Computed values

Ge2BiSbTe5 (space group Cm) by r²SCAN (remark: doubtful: the gap is so narrow that the bands may be crossed or inverted) => calculated band gap 0.1 eV
SrAg2Hg(001) slab (space group Cmcm), 3.8 Å thick film by r²SCAN => calculated band gap 0.0 eV
HfSSe, atomically thin sheet by HSE => calculated band gap 1.6 eV
NaLi2Ag2F5 (space group Imm2) by GGA-PBE => calculated band gap 0.9 eV
ZnSiO3(100) slab (space group C2/m), 5.9 Å thick film by AM05 => calculated band gap 3.2 eV
Al4ZrTiO10 (space group Amm2) by GGA-PBEsol => calculated band gap 3.2 eV
MgCdSTe (space group P3m1) by GLLB-SC => calculated band gap 1.5 eV
hexagonal Y2O3(11-20) slab (space group P-3m1), 5.5 Å thick film by HSE06@PBE => calculated band gap 3.6 eV [measured: bulk Y2O3 (cubic bixbyite, Ia-3): optical gap 5.71 eV (powder, diffuse reflectance)]